Calculated properties

formula, symmetry, system, functional, calculated smallest direct gap [eV], measured
w-BN, P63mc, "+2.4% uniaxial strain along [1-100], other dimensions held", GFN1-xTB (tight binding), 9.015, "BN (hexagonal (layered), P63/mmc): smallest direct gap = 6.42 eV (film, 300 K, photocurrent excitation spectroscopy)"
CuAu-ordered GaAlAs2, P-4m2, -, PBE+D3(BJ), 1.069, -
chalcopyrite copper aluminum ditelluride, -, -, LDA, 1.226, band gap = 2.06 eV
WS2, -, sheet, HSE06@PBE, 2.493, -
SnZrBa₂O₆, P4/mmm, biaxially strained by -1.5% in the (100) plane, WC, 2.524, "unstrained BaZr0.5Sn0.5O3 (alloy, Pm-3m): band gap = 4.2 eV (UV-vis diffuse reflectance at room temperature)"
Li2PbO3, Cmc21, -, HSE06@PBE, 2.531, -
baddeleyite-type hafnium oxide, -, -, PBE0, 6.451, "smallest direct gap = 5.61 eV (monoclinic, powder, 300 K, diffuse reflectance)"
MgSn2ZnO4, P4/nmm, -, r2SCAN+rVV10, 1.752, -
Ga3AlPAs3, Cm, -, GW (G₀W₀@PBE), 1.768, -
MoWS₄, P6̄m2, biaxially strained by +1% in the (0001) plane, PBE0@PBE, 2.795, "unstrained MoWS4 (alloy, P63/mmc): smallest direct gap = 1.85 eV (photoluminescence)"
germanium selenide, -, sheet, rev-vdW-DF2, 1.139, -
ZnCd₅S₆, R3, biaxially strained by -3% in the (0001) plane, PBE0@PBE, 2.886, -